DFT results

Na₂TiF₆ (sodium hexafluorotitanate) (P3̄1m, #162) was studied in r²SCAN, where its calculated largest energy gap near the Fermi level equals 5.502 eV and its calculated occupied-unoccupied gap equals 5.502 eV. Within r²SCAN+D3(BJ), a tellurium atom occupying an iodine lattice site (Te(I)) (site 2 of 5) in CdI₂ (cadmium iodide) (P3̄m1, #164) (1 in 30) is found to have an a-axis length of 4.270 Å, a unit-cell edge length c of 34.40 Å, an average of the 3 shortest interatomic distances from the doping site of 2.883 Å and a volume change per atom of 0.039 %. Within HSE, neutral interstitial lithium (Liᵢ) in Ti₂HfMgO₇ (C2, #5) (33-atom cell, from the pure elements) is found to have a formation energy of -0.53 eV. Within r²SCAN-L, FeNaH₃ (P6₃/mmc, #194) (remark: doubtful: it includes the strain energy of another functional's geometry) is found to have a ΔH_f of -0.12 eV/atom. Within HSE, a ZrMn₂Ge₂(100) slab (I4/mmm, #139) (7.5 Å film) is found to have a density of electronic states g(E) within roughly 0.2 eV on either side of the Fermi level of 0.345 states/eV per atom, a spin polarization near the Fermi level of -10.15 % and a largest atomic spin magnetic moment of 4.331 Bohr magnetons. The (11-20) surface of Ti2CAs (R-3m) (6.3 Å film) was studied in BEEF-vdW, where its WF equals 4.40 eV. Within HSE12, a TaGaBaO₅(110) slab (C2/c, #15) (10.7 Å film) is found to have an IP of 6.63 eV. A neutral silicon vacancy (V(Si)) in Ti₂SiAs₃ (P4̄m2, #115) (24-atom cell, from the pure elements) was studied in r²SCAN-L (remark: doubtful: it includes the strain energy of another functional's geometry), where its formation energy equals -0.52 eV. TaSc₂BC (C2, #5) was studied in GGA-PBEsol, where its bulk modulus B_0 equals 126 GPa. A tantalum atom occupying a hafnium lattice site (Ta(Hf)) in AgPd₂Hf (P4/mmm, #123) (1 in 8) was studied in MS-B86bl, where its density of electronic states g(E) within roughly 0.4 eV on either side of the Fermi level equals 0.388 states/eV per atom. Zn₂CdMg₂Te₅ (I4̄m2, #119) was studied in HSE03, where its calculated band gap E_g equals 2.07 eV. Within PET-MAD-S 1.6+D3(BJ) (machine-learned potential), a CdMgSSe(112̄0) slab (P3m1, #156) (4.2 Å film) is found to have a surface formation energy of 0.52 J/m^2. Within optB88-vdW, the (110) surface of MgTi4Rh5 (P4/mmm) (8.8 Å film) is found to have a WF of 4.05 eV. Within vdW-DF2, a neutral thallium vacancy (V(Tl)) (site 2 of 2) in TlRbBr₃ (R3̄, #148) (40-atom cell, from the pure elements) (remark: doubtful: it includes the strain energy of another functional's geometry) is found to have a formation energy of 1.72 eV. Within HSE, a Zn₃Cd₂SSe₄(100) slab (C2, #5) (18.2 Å film) is found to have a surface formation energy of 0.70 J/m^2. A nickel atom occupying a platinum lattice site (Ni(Pt)) in In₃AgPtIrY₃ (P3, #143) (1 in 6) was studied in GGA-PBEsol, where its a-axis length equals 7.652 Å, its unit-cell edge length c equals 3.767 Å, its average of the 9 shortest interatomic distances from the doping site equals 2.932 Å and its volume change per atom equals -0.314 %. an Al₆MnSi₂(101̄0) slab (P6̄2m, #189) (11.8 Å film) was studied in GGA-PBEsol (remark: doubtful), where its density of electronic states g(E) within roughly 0.2 eV on either side of the Fermi level equals 0.477 states/eV per atom. A neutral cadmium vacancy (V(Cd)) (site 1 of 5) in Zn₂Cd₅Te₇ (R3m, #160) (42-atom cell, from the pure elements) was studied in r²SCAN, where its formation energy equals 2.77 eV. Sr4Au2N (I4/mmm) was studied in HISS, where its calculated band gap E_g equals 0.00 eV. Cr substituting for Pt (site 2 of 2) in HfSnPt2Se8 (P2/m) (1 in 4) was studied in PBEsol+DMFT, where its long-time d-shell moment in the paramagnet (maximum over sites) equals 3.215 Bohr magnetons and its largest unscreened (instantaneous) d-shell local moment equals 3.442 Bohr magnetons. Within r²SCAN0, a nitrogen atom occupying an oxygen lattice site (N(O)) in CaWO₄ (calcium tungstate) (I4₁/amd, #141) (1 in 24) (remark: doubtful: differences from other cells or methods may come from unequal k-meshes, smearings or other settings) is found to have a largest atomic spin magnetic moment of 0.651 Bohr magnetons. a Sn₂NiAuPd(112̄0) slab (P3m1, #156) (6.6 Å film) was studied in r²SCAN, where its surface formation energy equals 0.86 J/m^2. Within HSE, wolframite-type magnesium molybdate is found to have a calculated band gap E_g of 3.93 eV. As measured, MgMoO4 (C2/m) has an optical gap of 4.97 eV (the energy at which the edge's Urbach tails converge, from 100 to 500 K, by optical absorption, on a single crystal). A neutral iodine vacancy (V(I)) in Bi₂LaO₄I (P4/mmm, #123) (32-atom cell, from the pure elements) was studied in rVV10 (remark: doubtful: it includes the strain energy of another functional's geometry), where its formation energy equals 2.77 eV. Within r²SCAN, Cu10Zn8InSn (I4/mmm) is found to have a ΔH_f of -0.04 eV/atom. an In₂RhIr(110) slab (Fm3̄m, #225) (6.8 Å film) was studied in HSE (remark: doubtful), where its density of electronic states g(E) within roughly 0.2 eV on either side of the Fermi level equals 0.403 states/eV per atom. a SnAgNi₂(100) slab (Ama2, #40) (8.8 Å film) was studied in r²SCAN, where its density of electronic states g(E) within roughly 0.2 eV on either side of the Fermi level equals 0.702 states/eV per atom. Within GGA-PBEsol, a GaCrNbC(112̄0) slab (P6₃mc, #186) (7.5 Å film) is found to have a net magnetic moment μ of 0.17 μB per atom. A germanium atom occupying a silicon lattice site (Ge(Si)) in wurtz-stannite FeCu₂SiS₄ (1 in 4) was studied in r²SCAN+rVV10, where its total magnetic moment per cell equals 16 Bohr magnetons and its largest atomic spin magnetic moment equals 3.304 Bohr magnetons. A zirconium atom occupying a titanium lattice site (Zr(Ti)) in Zn₃Ti₃N (Fd3̄m, #227) (1 in 12) was studied in optPBE-vdW, where its density of electronic states g(E) within roughly 0.4 eV on either side of the Fermi level equals 0.749 states/eV per atom. A calcium atom occupying a magnesium lattice site (Ca(Mg)) in ZnPdRhMg (F4̄3m, #216) (1 in 8) was studied in DFT-LDA, where its density of electronic states g(E) within roughly 0.4 eV on either side of the Fermi level equals 0.300 states/eV per atom. an Au₄HfSc(110) slab (P4/mmm, #123) (9.9 Å film) was studied in r²SCAN+D3(BJ), where its WF equals 4.50 eV.